First-principles data

tetragonal Zr<sub>2</sub>AuZn in P4/mmm, neutral zinc on the gold site, 32-atom cell by HSE06 hybrid DFT => average DOS within approximately ±0.4 eV of the Fermi level 0.732 states/eV per atom
wolframite-type FeVO<sub>4</sub>(001) surface, 7.1 Å film by HISS (remark: not the ground state) => IP 8.15 eV
Ta4NbGe in Amm2 by OFR2 (remark: doubtful: it includes the strain energy of another functional's geometry) => mixing energy relative to Nb<sub>5</sub>Ge and Ta<sub>5</sub>Ge in the Cmmm structure 2.165 meV/atom
tetragonal Fe<sub>2</sub>Si(101) surface in P4/mmm, 10.5 Å film by DFT (PBEsol) => work function 4.51 eV
Au<sub>2</sub>InSn, (11-20) thin film, about 8 Å thick (on the ordered crystal's own axes), with Ag for the outermost In by HSE06 hybrid DFT => work function 4.46 eV
monoclinic Al<sub>4</sub>N<sub>2</sub>PAs in Cm by DFT (PBEsol) => average DOS within approximately ±0.4 eV of the Fermi level 0.133 states/eV per atom
tetragonal NiAl<sub>2</sub>O<sub>4</sub> in I4<sub>1</sub>/amd, substitutional carbon impurity at the oxygen site, 1 in 16 by HSE06 hybrid DFT (remark: doubtful: the cell isn't fully relaxed) => average DOS within approximately ±0.4 eV of the Fermi level 0.000 states/eV per atom, total spin magnetic moment of the cell 6 μ_B, max. atomic spin moment m<sub>s</sub> 1.730 μ_B
m-ZrO<sub>2</sub> by SG4 => theoretical width of the largest electronic gap close to E<sub>F</sub> 3.607 eV, theoretical electronic gap between occupied and empty levels 3.607 eV [experiment: band gap 5.5 eV]
Fe<sub>2</sub>CuAl<sub>3</sub>, (110) thin film, about 8 Å thick, with Ag for the outermost Cu by HSE06 hybrid DFT (remark: doubtful) => work function 4.62 eV
tetragonal Mn<sub>3</sub>Fe<sub>4</sub> in I4mm by r2SCAN meta-GGA (remark: doubtful) => theoretical electronic band gap 0.00 eV
trigonal Y<sub>3</sub>NiCu<sub>2</sub>Al<sub>3</sub> in P31m, neutral copper on the yttrium site, 27-atom cell by HISS => average DOS within approximately ±0.4 eV of the Fermi level 0.518 states/eV per atom
orthorhombic ordered AgTe<sub>0.5</sub>S<sub>0.5</sub>(100) surface in Cmc2<sub>1</sub>, 11.1 Å film by SG4 => theoretical electronic band gap 0.34 eV
Ti4AgAl5 in P4/mmm by DFT-LDA => average DOS within approximately ±0.4 eV of the Fermi level 0.762 states/eV per atom
tetragonal IrPt<sub>8</sub> in I4/mmm by HSE06 hybrid DFT => theoretical electronic band gap 0.00 eV
LiCa3SbO6 in R-3c, Na substituting for Ca, 1 in 12 by PBEsol+D3 => total spin magnetic moment of the cell 0.970 μ_B, max. atomic spin moment m<sub>s</sub> 0.074 μ_B
γ′-Ni<sub>3</sub>Al in Pm-3m, substitutional niobium impurity at the aluminum site, 1 in 8 by DFT (PBEsol) => average DOS within approximately ±0.4 eV of the Fermi level 0.919 states/eV per atom, spin polarization near the Fermi level -13.84 %, max. atomic spin moment m<sub>s</sub> 0.155 μ_B